Computed values

compound & space group & system & method & remark & result & experiment \\
\hline
HfTiV₂O₈ & Cm, no. 8 & - & DFT (r2SCAN) & - & theoretical widest gap near the Fermi level 1.792 eV; theoretical gap between filled and empty levels 0.741 eV & - \\
β-RuP4 & P-1 & neutral Ru-on-P antisite (site 1 of 6), 30-atom cell & HSE06@PBE & - & theoretical widest gap near the Fermi level 0.835 eV; theoretical gap between filled and empty levels 0.835 eV; net spin moment of the cell 0.996 μB; largest spin moment on one atom 0.480 μB & undoped RuP4 (h, triclinic, P-1): band gap 0.64 eV (powder, 400 to 550 K, thermal gap, twice the resistivity activation energy, resistivity vs temperature) \\
MgZn2O3 & P21 & - & HSE06@PBE & - & theoretical widest gap near the Fermi level 3.316 eV; theoretical gap between filled and empty levels 3.316 eV & MgZn2O3 (alloy, P63mc): band gap 3.99 eV (film, optical transmission) \\
MnO₂ & P4₂nm, no. 102 & - & PW91 & - & theoretical widest gap near the Fermi level 0.419 eV; theoretical gap between filled and empty levels 0.419 eV & MnO2 (P42/mnm): band gap 0.26 eV (powder) \\
P & - & substitutional Sb impurity in a sheet, Sb doping level: 3.12% & revTPSS & - & theoretical widest gap near the Fermi level 1.841 eV; theoretical gap between filled and empty levels 1.841 eV & - \\
YGe₂SbTe₅ & P3m1, no. 156 & neutral vacant Te site (next to 3 Ge and 3 Sb), 36-site supercell & HSE06@PBE & - & theoretical widest gap near the Fermi level 0.420 eV; theoretical gap between filled and empty levels 0.342 eV & - \\
orthorhombic BaTiO₃ & - & Pb incorporated on the Ba sublattice, 1 of 8 replaced & r2SCANh & doubtful: the step to a band edge, which was taken from another method's bands, may not hold here & theoretical widest gap near the Fermi level 3.331 eV; theoretical gap between filled and empty levels 3.331 eV & undoped BaTiO3 (tetragonal, P4mm): band gap 3.26 eV (298 K) \\
SiC & I4̄m2, no. 119 & B incorporated on the Si sublattice, biaxial ε∥ = +1% on (001), 3.7% B & DFT-PBE & - & theoretical widest gap near the Fermi level 1.094 eV; theoretical gap between filled and empty levels 0.000 eV & undoped SiC (4H, P63mc): band gap 3.26 eV (300 K) \\
MgZn₂Te₃ & P3m1, no. 156 & neutral vacant Te site (next to 1 Mg and 3 Zn), 24-site supercell & PBE0@PBE & - & theoretical widest gap near the Fermi level 2.626 eV; theoretical gap between filled and empty levels 2.626 eV & - \\
MgCd3Zn2S6 & P1 & neutral S-on-Cd antisite (site 3 of 3), 24-atom cell & DFT-PBE & - & theoretical widest gap near the Fermi level 0.343 eV; theoretical gap between filled and empty levels 0.036 eV & - \\
GaIn₆P₇ & R3m, no. 160 & - & r2SCANh & - & theoretical widest gap near the Fermi level 1.395 eV; theoretical gap between filled and empty levels 1.395 eV & - \\
Li₄NI & R3̄m, no. 166 & - & DFT (r2SCAN) & - & theoretical widest gap near the Fermi level 2.146 eV; theoretical gap between filled and empty levels 2.146 eV & - \\
GaBP2 & P3m1 & - & PW91 & - & theoretical widest gap near the Fermi level 0.408 eV; theoretical gap between filled and empty levels 0.408 eV & - \\
Al₃PAs₂ & Imm2, no. 44 & Ge incorporated on the As sublattice, 1 of 10 replaced & DFT (LDA) & - & theoretical widest gap near the Fermi level 1.157 eV; theoretical gap between filled and empty levels 0.000 eV & - \\
ScInAl₂O₆ & R3, no. 146 & - & DFT-PBE & - & theoretical widest gap near the Fermi level 3.420 eV; theoretical gap between filled and empty levels 3.420 eV & - \\
Ge3Si3N8 & P-6 & neutral Ge-on-Si antisite, 28-atom cell & DFT-PBE & - & theoretical widest gap near the Fermi level 2.985 eV; theoretical gap between filled and empty levels 2.985 eV & - \\